Computed values

At the GGA-PBEsol level, HfW2MoN4 [P-6m2] (+1% uniaxial strain along [0001]) shows a near-Fermi-level density of states (DOS, window half-width ≈ 0.2 eV) of 0.378 states/eV per atom, an energy difference ΔE with respect to the unstrained lattice of 1.757 meV per atom and a σ_uniaxial (tensile > 0) of 5.917 GPa.
At the PBE+D3(BJ) level, Mo2S2SeTe [No. 156] (biaxially strained by -2.4% in the (0001) plane) shows a harmonic average of the effective mass of holes over crystal directions of 0.741 m₀, an energy difference ΔE with respect to the unstrained lattice of 17.68 meV per atom and a mean in-plane stress (negative in compression) of -6.180 GPa.
In the lab, unstrained H2NiO2 (P-3m1) shows a band gap of 3.5 eV (powder, UV-Vis diffuse reflectance edge). At the rev-vdW-DF2 level, H2NiO2 [No. 164] (biaxially strained by -0.75% in the (0001) plane) shows a computed band gap of 0.93 eV.
At the PET-OMAD-S+D3(BJ) (machine-learned potential) level, Ga2TeSe [No. 156] (P3m1 ordering, 40% unlike pairs) shows a volume per atom of 25.3 Å³ per atom.
At the r²SCAN level, intermetallic AgCu4NiSn2 [No. 6] ((010) plane strained biaxially by +1.6%, remaining dimensions unchanged) shows a mean NN distance of 2.643 Å, a shortest Sn–neighbor distance in the first coordination shell of 2.662 Å and a first-shell Sn bond distance (max.) of 3.052 Å.
According to GGA-PBE, the magnesium tin oxide MgSnO2 [No. 74] (ordered variant in Imma) has a computed band gap of 1.81 eV.
According to GGA-PBEsol, Pt5Pd3Si8 [Pm] (at 1.5 GPa) has a near-Fermi-level density of states (DOS, window half-width ≈ 0.4 eV) of 0.252 states/eV per atom.
According to rev-vdW-DF2, Pt3Se4Te2 [No. 156] (biaxially strained by +1% in the (0001) plane) has a strain component in the direction normal to (0001) of -1.443 %.
According to MACE-MPA-0 (machine-learned potential), Se [No. 221] ((001) plane strained biaxially by +3.6%, remaining dimensions unchanged) has an energy difference ΔE with respect to the unstrained lattice of 27.55 meV per atom and a mean in-plane stress (negative in compression) of 4.919 GPa.
As measured, Mo (Im-3m) has a volume of 15.57 Å³/atom (diffraction). According to r2SCAN+D3(BJ), body-centered cubic Mo has a volume per atom of 15.4 Å³ per atom.
According to GGA-PBE, the aluminum vanadium nitride Al3V3N8 [No. 166] (biaxially strained by -1.5% in the (0001) plane) has a computed lowest direct band-gap energy E_dir of 0.365 eV.
Experimentally, ScB2 (P6/mmm) has a bulk modulus of 196 GPa (powder, high-pressure X-ray diffraction). At the PET-OMAD-S (machine-learned potential) level, AlB2-type ScB2 [P6/mmm] shows an incompressibility of 178 GPa.
According to PET-OMat-S (machine-learned potential), Pb6SSe3Te2 [No. 6] (-3% [001] uniaxial strain) has an energy difference ΔE with respect to the unstrained lattice of 3.048 meV per atom and a σ_uniaxial (tensile > 0) of -0.990 GPa.
Experimentally, unstrained LaCrGe3 (hexagonal BaNiO3-type, P63/mmc) has an ordered moment of 1.22 μB (for Cr, neutron diffraction). At the vdW-DF-cx level, the lanthanum chromium germanide LaCrGe3 [No. 194] (-1.5% [11-20] uniaxial strain) shows a near-Fermi-level density of states (DOS, window half-width ≈ 0.2 eV) of 0.394 states/eV per atom, a spin polarization near the Fermi level of -39.30 % and a largest atomic spin magnetic moment of 1.526 μB.
At the MACE-MPA-0 (machine-learned potential) level, Rb5Cl4I [No. 123] (remark: without LO-TO splitting) shows a highest Γ-point phonon frequency of 170 1/cm.
At the GGA-PBE level, the barium titanium tin oxide Ba2TiSnO6 [No. 225] (pressurized to 8 GPa) shows a computed lowest direct band-gap energy E_dir of 3.072 eV.
At the GGA-PBE level, the gallium indium nitride GaIn3N4 [No. 6] (biaxially strained by -1% in the (001) plane) shows a first-shell N bond distance (max.) of 2.226 Å and a strain component in the direction normal to (001) of 0.800 %.
According to PET-OMat-S (machine-learned potential), intermetallic CoCu [No. 227] has a shear sound speed (polycrystalline) of 2.805 km s⁻¹ and a θD^el of 416.6 K.
At the GGA-PBE level, the silver barium nitride Ag4BaN2 [No. 141] shows a volume per atom of 19.7 Å³ per atom.
At the GFN1-xTB (tight binding) level, InGaAlP3 [P3m1] (-2% biaxial strain in the (0001) plane) shows a volume per atom of 22.6 Å³ per atom.
According to r²SCAN, NiAs-type NiTe [P63/mmc] (+1% biaxial strain in the (0001) plane, other dimensions held) has a lowest optical phonon frequency at Γ (imaginary shown as negative) of 83.20 1/cm.
According to GGA-PBEsol, AlB2-type TaB2 (biaxially strained by +1.5% in the (0001) plane) (remark: without LO-TO splitting) has a highest Γ-point phonon frequency of 765 1/cm.
According to GGA-PBEsol, the potassium copper antimonide K5CuSb2 [No. 166] (biaxially strained by +2.4% in the (0001) plane) has an energy difference ΔE with respect to the unstrained lattice of 5.331 meV per atom and a mean in-plane stress (negative in compression) of 0.968 GPa.
According to rev-vdW-DF2, Pb4S3Se [Imm2] has a volume per atom of 26.7 Å³ per atom.
Experiment gives K2MoCl6 (Fm-3m) a = 9.85 Å (powder). At the DFT-LDA level, the potassium molybdenum chloride K2MoCl6 [No. 225] shows a crystal density of 3.049 g/cm^3, a mean NN distance of 2.567 Å, a lattice parameter a of 9.446 Å and an average Mo-site bond length (6 nearest neighbors) of 2.347 Å.
According to GGA-PBEsol, Ga2AlP2Sb [P3m1] has a volume per atom of 23.2 Å³ per atom.
According to PET-OMat-S (machine-learned potential), BaTiPCl [No. 160] has a formation energy per atom of -1.19 eV per atom.
According to GGA-PBE, half-Heusler HfPtGe [No. 216] has a formation energy per atom of -0.97 eV per atom.
At the r²SCAN level, the ruthenium cobalt silicide RuCo3Si8 [No. 65] shows a near-Fermi-level density of states (DOS, window half-width ≈ 0.4 eV) of 0.386 states/eV per atom.
According to SevenNet-l3i5 (machine-learned potential), InAu2N [P4/mmm] (remark: doubtful: it relaxed to a cell whose proportions differ from the given one's by over 8%) has a C11 of 156.9 GPa, a C12 of 54.54 GPa, a C13 of 22.03 GPa, a C33 of 61.60 GPa and a C44 of -8.12 GPa.
At the PET-OMat-S+D3(BJ) (machine-learned potential) level, Al2SeS [No. 160] (pressurized to 6 GPa) shows a volume per atom of 20.3 Å³ per atom.
As measured, BiPO4 (P21/c) has an optical gap of 3.8 eV (from a Tauc plot for an indirect gap, at an unstated temperature, by diffuse reflectance, on a powder). At the r²SCAN level, BiPO4 [No. 141] shows a computed band gap of 5.08 eV.